Calculated properties

* Mg2Zn3S2Se3 (space group R3m): BEEF-vdW calculated bandgap energy 1.6 eV
* ordered Cd0.25Hg0.75S (space group I-42m, No. 121): TASK calculated bandgap energy 0.8 eV
* BaAl2Se2Te2 (space group Cccm, No. 66), uniaxial ε_[100] = +2%, ε_⊥ = 0: DFT (PBEsol) strain-induced change in total energy 2.722 meV per atom, uniaxial stress (tension positive) 1.376 GPa
* ScPtAg2 (space group P4/mmm, No. 123), at p = 10 GPa: sX-LDA calculated bandgap energy 0.0 eV
* Cu2HgSiS4 (space group Pc, No. 7), sheared by +1.5% between the [001] and [010] axes: DFT (PBEsol) softest optical mode frequency at q = 0 (negative if unstable) 37.83 1/cm
* Ba3SrNb2O9 (space group P-3m1, No. 164), under uniaxial strain of +1% in the [11-20] direction: mBEEF calculated direct gap E_g,dir 3.476 eV
* Al3GaSb2Bi2 (space group Fmm2, No. 42): DFT (r2SCAN) calculated direct gap E_g,dir 0.549 eV
* Heusler MgNi2In (space group Fm-3m): PET-OMat-S (machine-learned potential) volume per atom 15 A^3/atom
* KTlZn2F6 (space group Fm-3m, No. 225): DFT (PBEsol) E_f -2.3 eV/atom
* CrFeB2 (space group Amm2): SevenNet-l3i5 (machine-learned potential) E_f -0.5 eV/atom
* Sr2CdP2 (space group P3m1, No. 156): DFT (PBEsol) softest optical mode frequency at q = 0 (negative if unstable) 63.99 1/cm
* La4SnP (space group P4/mmm): DFT (r2SCAN) basal-plane resistivity due to electron-phonon scattering at 300 K 45.81 uOhm cm, ρ_c (phonon-limited, 300 K) 53.63 uOhm cm, electron-phonon mass enhancement parameter λ 0.301, electron mean free path λ (300 K) 5.356 nm
* BAl4As5 (space group I-4, No. 82): DD-RSH-CAM calculated direct gap E_g,dir 2.545 eV
* HfV2 (space group I4/mmm, No. 139): SevenNet-l3i5 (machine-learned potential) volume per atom 16 A^3/atom; vs measured: HfV2 (Fd-3m): volume 16.97 Å³/atom (diffraction)
* RhAl (space group P2/m, No. 10): r²SCAN+SOC density of states within about 0.2 eV of the Fermi energy 0.542 states/eV per atom
* YSbSe4 (space group P-1, No. 2), at p = 0.5 GPa: r²SCAN+D3(BJ) calculated bandgap energy 1.0 eV
* Ba2ZnWO6 (space group Fm-3m): DFT-LDA volume per atom 13 A^3/atom; vs measured: volume 13.37 Å³/atom (diffraction)
* CsKCa2As2 (space group P4mm, No. 99), using the CsKCa2P2 cell parameters: DFT (PBEsol) softest optical mode frequency at q = 0 (negative if unstable) 52.22 1/cm, average high-frequency dielectric constant 6.178, mean long-wavelength refractive index 2.486
* Li2MgSnSe4 (space group I-4, No. 82): DFT (PBEsol) calculated direct gap E_g,dir 1.765 eV; vs measured: Li2MgSnSe4 (orthorhombic diamond-like, Pmn21): band gap 2.62 eV (powder, 300 K, UV-vis-NIR diffuse reflectance)
* Lu2TaBiO8 (space group C2): DFT (r2SCAN) volume per atom 12 A^3/atom
* ZrPdNiSn (space group F-43m, No. 216): DFT-LDA (remark: doubtful: it includes the strain energy of another functional's geometry) E_f -0.6 eV/atom
* rhombohedral LaAlO3, uniaxial ε_[1-100] = +2.4%, ε_⊥ = 0: r²SCAN50+SOC calculated bandgap energy 8.4 eV; vs measured: unstrained LaAlO3 (R-3c): band gap 5.6 eV (single crystal, optical measurement)
* CsTl2InBr4 (space group P2/m, No. 10): PET-MAD-S 1.6 (machine-learned potential) softest optical mode frequency at q = 0 (negative if unstable) -42.58 1/cm
* Ba2RuZnO6 (space group Fm-3m, No. 225): v2-sregTM (remark: not the ground state) density of states within about 0.2 eV of the Fermi energy 0.502 states/eV per atom, spin polarization near E_F 99.71 %, highest spin moment of any atom 1.285 μ_B
* Be2Zn3CdTe6 (space group P1, No. 1): HISS hole effective mass m_h* harmonically averaged over directions 0.271 m_0, G_VRH 28.83 GPa, E_VRH 73.27 GPa, highest zone-center phonon frequency of the computed cell 455.7 1/cm, BeCd2Te3–BeZn2Te3 mixing energy (Cc endmembers as reference) 5.483 meV per atom, Poisson's ratio (Voigt–Reuss–Hill average) 0.271
* RbPbI3 (space group I4/mcm, No. 140), using the CsPbI3 cell parameters: DFT-LDA softest optical mode frequency at q = 0 (negative if unstable) -25.88 1/cm
* RhPdZnAl (space group P4mm, No. 99), under uniaxial strain of -1.5% in the [110] direction: PET-MAD-S 1.6 (machine-learned potential) strain-induced change in total energy 1.981 meV per atom, uniaxial stress (tension positive) -2.947 GPa
* HfTaNi2Ge4 (space group P4mm, No. 99): PET-OMat-S (machine-learned potential) elastic modulus C44 87.57 GPa, Poisson's ratio (Voigt–Reuss–Hill average) 0.299, v_L (polycrystal) 4.763 km s⁻¹, polycrystalline transverse sound velocity 2.551 km s⁻¹, θ_D from elastic constants 340.4 K
* Mg4GaNbO8 (space group F-43m, No. 216): DFT (PBEsol) elastic modulus C44 92.67 GPa, Poisson's ratio (Voigt–Reuss–Hill average) 0.285, v_L (polycrystal) 7.712 km s⁻¹, polycrystalline transverse sound velocity 4.229 km s⁻¹, θ_D from elastic constants 637.6 K
* BaSrAl4S4Se4 (space group C222, No. 21): hybrid DFT (HSE06) calculated direct gap E_g,dir 4.423 eV
* Rh2PtNiAl4 (space group R-3m), +3% shear strain between [1-100] and [0001]: DFT (r2SCAN) softest optical mode frequency at q = 0 (negative if unstable) 99.14 1/cm
* LiRhSe2 (space group P-3m1): PET-OMat-S (machine-learned potential) (remark: without LO-TO splitting) highest phonon wavenumber at q = 0 (without LO–TO splitting) 279 1/cm